- ordered Cs0.5K0.5F [R-3m], using the CsAgF2 cell parameters: mBJ electron band mass 0.76 m0
- Mg3NH3 [Pm-3m]: GW (G0W0 from PBE) computed energy gap 4.78 eV
- wurtzite GaP: DFT (LDA) (remark: without LO-TO splitting) highest optical phonon frequency at Γ 377 cm⁻¹ [experimental value: GaP (zinc blende, F-43m): highest zone-centre phonon = 367 cm⁻¹ (Raman spectroscopy)]
- HfTaN [P31m]: DFT-PBEsol N(E) within ~0.2 eV of E_F 0.394 states/eV per atom
- Sb3TeSe2 [P-3m1], using the Bi3TeSe2 cell parameters: PBE+D3(BJ) mean nearest-neighbor separation 2.933 Å, mean distance d_avg of the 6 nearest atoms from the Sb site 3.084 Å
- WTi3Si4 [Pm], at 2.5 GPa: DFT-PBE N(E) within ~0.2 eV of E_F 0.569 states/eV per atom
- layered perovskite VSr2O4, (110) in-plane biaxial strain of -0.75%: DFT (r2SCAN) lattice parameter along the a axis 3.795 Å, lattice parameter c 12.64 Å, volumetric mass density 5.296 g/cm3, mean nearest-neighbor separation 2.089 Å, minimum first-shell coordination distance d_min of V 1.897 Å, distance from vanadium to the furthest atom in its first coordination sphere 1.995 Å [experimental value: unstrained VSr2O4 (I4/mmm): a = 3.827, c = 12.548 Å (powder, 20 K, high-resolution synchrotron XRD)]
- ordered CuI0.25Cl0.75 [P-43m], (111) in-plane biaxial strain of -1%: DFT-PBEsol hole effective mass (harmonic mean over directions) 0.590 m0, ΔE vs. the undeformed cell 1.084 meV/atom, average in-plane stress (tensile positive) -0.739 GPa
- Ge3N4 [I-43d]: r2SCAN+D3(BJ) (remark: doubtful: it includes the strain energy of another functional's geometry) E_form -0.16 eV/atom [experimental value: Ge3N4 (phase not stated): formation enthalpy = -61.9 kJ/mol, or -0.0917 eV/atom (298 K)]
- InYN2 [P4/nmm]: DFT-PBE (remark: doubtful) static relative permittivity 69.6
- HfTiO4 [I-4m2], +1.5% shear strain between [110] and [001]: DFT-PBE (remark: doubtful: the cells may differ in a second way, such as a distortion that only some of them made, so their differences needn't come from the stated change) lowest zone-center optical phonon frequency (negative if imaginary) 85.72 cm⁻¹, relative permittivity ε_r (electronic contribution, averaged over directions) 5.122, n_avg (long-wavelength limit, mean over directions) 2.263 [experimental value: HfTiO4 (orthorhombic, Pbcn): refractive index = 2.08 (film, at 550 nm, as deposited, XPS Hf:Ti 0.48:0.52)]
- rock-salt HgTe: DFT (r2SCAN) volumetric mass density 9.622 g/cm3, mean nearest-neighbor separation 3.048 Å, lattice parameter along the a axis 6.096 Å, mean distance d_avg of the 6 nearest atoms from the Hg site 3.048 Å [experimental value: HgTe (zincblende, F-43m): density = 8.21 g/cm³]
- Na2CO3 [C2/m], +1.5% biaxial strain in the (001) plane: DFT-PBE electron band mass 0.61 m0
- MoCr3As4 [P2/m]: DFT (r2SCAN) N(E) within ~0.2 eV of E_F 0.518 states/eV per atom, spin polarisation of the electronic states near the Fermi level 27.34 %, largest single-site spin moment (m_max) 2.834 μB
- Ni6PtFe [Fm-3m], -1.5% strain applied along the [111] axis: EAM (force field) ΔE vs. the undeformed cell 2.347 meV/atom, uniaxial stress (tension positive) -4.545 GPa
- B2 ZnEr [Pm-3m], +2% strain applied along the [110] axis: PET-OMat-S (machine-learned potential) volume 22.3 Å^3/atom
- antifluorite Li2S [Fm-3m]: PBE+D4 hole effective mass (harmonic mean over directions) 0.716 m0, Hill-averaged shear modulus G_H 35.24 GPa, modulus of elasticity (Hill average) 83.32 GPa, C11 89.10 GPa, C12 20.98 GPa
- ordered AlTe0.25Se0.5S0.25 [P3m1], (0001) in-plane biaxial strain of +1.5%: PBE+D3(BJ) lowest zone-center optical phonon frequency (negative if imaginary) 23.37 cm⁻¹, relative permittivity ε_r (electronic contribution, averaged over directions) 7.084, n_avg (long-wavelength limit, mean over directions) 2.662
- Nb2HfCN2 [P-3m1]: revPBE (remark: doubtful: it includes the strain energy of another functional's geometry) E_form -1.03 eV/atom
- ordered InAs0.5Sb0.5 [Pmm2]: DFT (r2SCAN) E_form -0.29 eV/atom
- Si2CSn [Pmm2], external pressure of 6 GPa: optB86b-vdW N(E) within ~0.2 eV of E_F 0.246 states/eV per atom, mean carrier speed at the Fermi energy 8.564 10⁵ m/s
- PtCrS4 [P2/m], -1.5% strain applied along the [001] axis: rev-vdW-DF2 N(E) within ~0.2 eV of E_F 0.445 states/eV per atom, spin polarisation of the electronic states near the Fermi level 40.78 %, largest single-site spin moment (m_max) 2.490 μB, ΔE vs. the undeformed cell 1.399 meV/atom, uniaxial stress (tension positive) -1.585 GPa
- hexagonal ZnTe [P6_3mc], (0001) in-plane biaxial strain of +0.8%: hybrid DFT (HSE06) computed smallest valence-to-conduction band gap at the same k-point 1.736 eV [experimental value: ZnTe (P63mc): band gap = 2.3 eV (nanostructure, micro-photoluminescence of single nanowires at room temperature)]
- Ga5Al3Se6S2 [P3m1], +2% biaxial strain in the (0001) plane: PBE+D3(BJ) lattice parameter along the a axis 3.792 Å, lattice parameter c 31.49 Å, volumetric mass density 4.096 g/cm3, mean nearest-neighbor separation 2.455 Å, minimum first-shell coordination distance d_min of Al 2.466 Å, distance from aluminum to the furthest atom in its first coordination sphere 2.560 Å
- TaCrS4 [P-6m2], external pressure of 0.5 GPa: DFT (LDA) N(E) within ~0.2 eV of E_F 0.431 states/eV per atom
- BiSbSe3, two-dimensional (2D) nanosheet: DFT-PBEsol (remark: doubtful) VBM depth below vacuum 5.67 eV
- ScBe5 [P6/mmm]: RPBE computed energy gap 0.00 eV
- LaOBiSe2 [P4/nmm]: PBE+D3(BJ) (remark: doubtful) relative permittivity ε_r (electronic contribution, averaged over directions) 17.64, n_avg (long-wavelength limit, mean over directions) 4.200
- WMo3 [Cmmm], -4.5% uniaxial strain along [010], other dimensions held: EAM (force field) (remark: without LO-TO splitting) highest optical phonon frequency at Γ 284 cm⁻¹
- PbMgS2 [Pmmn], +2% strain applied along the [100] axis: GW (G0W0 from PBE) computed smallest valence-to-conduction band gap at the same k-point 2.170 eV
- InCuCl4 [P2/m]: PBE+D3(BJ) (remark: without LO-TO splitting) highest optical phonon frequency at Γ 281 cm⁻¹
- KNi4Sn2 [I4/mcm]: DFT-PBE lattice parameter along the a axis 7.992 Å, lattice parameter c 7.670 Å